| crystal | symmetry | case | lab value | functional | result |
|---|---|---|---|---|---|
| Al1 In3 P4 | P-4m2 | neutral interstitial O atom, 32-atom simulation cell | Al1 In3 P4 (alloy, P63mc): band gap = 2.05 eV (nanostructure, 300 K, cathodoluminescence) | DFT (PBEsol) | theoretical widest DOS gap near the Fermi level EF 1.053 eV; theoretical energy separation between the highest filled and lowest empty states 1.053 eV |
| Fe1 Mn2 Ni1(110) surface | P4/mmm | 4.0 Å thick layer | - | r2SCAN meta-GGA | density of electronic states g(E) within roughly 0.2 eV on either side of the Fermi level 0.619 states/eV per atom; spin polarisation of the electronic states near the Fermi level -45.05 %; maximum local spin moment 3.875 μ_B |
| 1T-SnSe2 | P-3m1 | sheet, 2 layers | - | r²SCAN+D3(BJ) | ionisation energy 6.3 eV |
| CsI | Fm-3m | (110) surface, 5.4 Å film | bulk CsI (Pm-3m): band gap = 6.2 eV | DFT-LDA | theoretical minimum direct energy gap 3.778 eV |